Compound & Symmetry & System & Functional & Remark & Result & experimental value \\
\hline
Ca5Ag2N4 & P4/ncc & - & r2SCAN & - & net moment 0.00 μB/atom & - \\
LaGd3 & P63/mmc & - & r2SCAN+rVV10 & - & largest atomic moment 7.61 μB; magnetisation 2.07 T; size of the spin polarisation at Fermi level 21 %; lead of parallel spins over the best other order 9 meV per magnetic atom & - \\
BaO (barium monoxide) & P6$_{3}$/mmc, no. 194 & Cs$_\text{Ba}$ center & r2SCAN, against HSE06's band edges & - & dopant acceptor level above the valence-band top 0.61 eV; defect's deepest level, from the nearer band edge 0.61 eV & - \\
MgPdWO6 & P312 & - & r2SCAN & - & volume 11.1 Å³/atom & - \\
Mg7MoSn8Sb16 & P-4 & - & r2SCAN+rVV10 & - & net moment 0.00 μB/atom & - \\
Sr8PtBi5 & I-4 & - & r2SCAN+rVV10 & - & bulk modulus 33 GPa & - \\
Ti10Hg2PbB16 & P3m1 & - & r2SCAN & - & mean surface energy of the equilibrium shape 1.21 J/m²; share of the equilibrium shape on its main form of face 71 %; flatness of the equilibrium shape 5.2; elongation of the equilibrium shape 1 & - \\
Rh$_{9}$(NH$_{3}$)$_{2}$(AsS)$_{9}$ & P2$_{1}$, no. 4 & - & rev-vdW-DF2 & - & net moment 0.00 μB/atom & - \\
Ba$_{2}$YCu$_{4}$O$_{8}$ (Y-124) & Cmmm, no. 65 & - & r2SCAN & - & density 6.15 g/cm³; energy above competing phases -10 meV/atom; cohesive energy 5.00 eV/atom; states at Fermi level 0.16 per eV per atom & density 6.1 g/cm³ \\
La$_{2}$AgPO$_{2}$ & P3m1, no. 156 & - & r2SCAN & - & density 6.25 g/cm³; energy above competing phases 142 meV/atom; cohesive energy 5.64 eV/atom & - \\
Sn$_{2}$Ta$_{2}$O$_{7}$ & P1, no. 1 & (100) facet & r2SCAN+rVV10 & may be polar & surface energy 0.61 J/m2 & - \\
Be3ScN3 & R-3 & - & r2SCAN & - & energy of formation -1.38 eV/atom & - \\
Y$_{6}$MoO$_{12}$ & R$\bar{3}$, no. 148 & - & r2SCAN & - & density 5.33 g/cm³; energy above competing phases -1 meV/atom; cohesive energy 6.95 eV/atom & - \\
Hf$_{2}$MgCaN$_{4}$ & No. 13 & - & r2SCAN & - & net moment 0.00 μB/atom & - \\
Sc$_{2}$Fe$_{3}$Co & P4$_{3}$32, no. 212 & (100) facet & r2SCAN & - & work function 3.51 eV & - \\
Mg5TeSe3S & P1 & (130) surface & r2SCAN & - & surface energy 0.52 J/m2 & - \\
Li$_{4}$Cu$_{2}$AsP & Pmn2$_{1}$, no. 31 & neutral Vac$_\text{Cu}$ center & r2SCAN & - & change of the net moment by a vacancy 1 μB & - \\
Ti2BC & C2/m & slab: large & r2SCAN & - & adsorption energy of F by r2SCAN -2.78 eV & - \\
Zr$_{2}$Si (dizirconium silicide) & I4/mcm, no. 140 & (211) facet & r2SCAN+rVV10 & - & work function 4.08 eV & - \\
Sb2TeS2 & R3m & - & r2SCAN+rVV10 & - & energy of formation -0.21 eV/atom & - \\
V2Ni2Pt & Immm & - & r2SCAN & - & bulk modulus 201 GPa & - \\
CaScGe & I4/mmm & - & r2SCAN & - & calculated band gap 0.00 eV & - \\
BaAg$_{2}$SiTe$_{4}$ & I$\bar{4}$2m, no. 121 & face: (0 0 1) & r2SCAN+rVV10 & - & mean surface energy of the equilibrium shape 0.39 J/m²; share of the equilibrium shape on its main form of face 37 %; flatness of the equilibrium shape 1; elongation of the equilibrium shape 1.08; sphericity of the equilibrium shape 0.91; formation energy of a 5 nm particle -0.509 eV per atom & - \\
Ba2ZnS3 & Pnma & - & HSE06 & - & calculated band gap 3.03 eV & band gap 3.18 eV (powder, optical absorption spectrum) \\